Benchmark for NaHg2O2I (P6222)

Volume: calculated: r2SCAN+rVV10 21.16 Å³/atom; r²SCAN 21.8 Å³/atom; PBE 22.94 Å³/atom | measured: 21.50 Å³/atom (diffraction)